First-principles data

compound, symmetry, case, theory, remark, maximum zone-center phonon frequency (no LO-TO splitting) [1/cm], experiment
Ba2PI, "P-3m1, no. 164", -, r2SCAN meta-GGA, without LO-TO splitting, 225, -
TlMgAlCl6, "P312, no. 149", -, vdW-DF2, without LO-TO splitting, 343, -
BiGaSO6, P312, -, DFT (PBEsol), without LO-TO splitting, 731, -
chalcopyrite CuGaSe2, I-42d, +1% biaxial strain in the (100) plane, r2SCAN meta-GGA, without LO-TO splitting, 243, unstrained CuGaSe2 (I-42d): highest zone-centre phonon = 257 cm⁻¹ (polarised infrared reflectivity)
ScNbRu4, "F-43m, no. 216", -, PET-OMat-S (machine-learned potential), without LO-TO splitting, 286, -
Zr5TiSn2, "I4/mmm, no. 139", strained +4.5% in shear between [001] and [110], HSE12s, without LO-TO splitting, 209, -
Hf4AgZn, "P4/mmm, no. 123", -, DFT (PBEsol), without LO-TO splitting, 174, -
MgHgZn2S4, "R3m, no. 160", -, HSE06 hybrid DFT, without LO-TO splitting, 380, -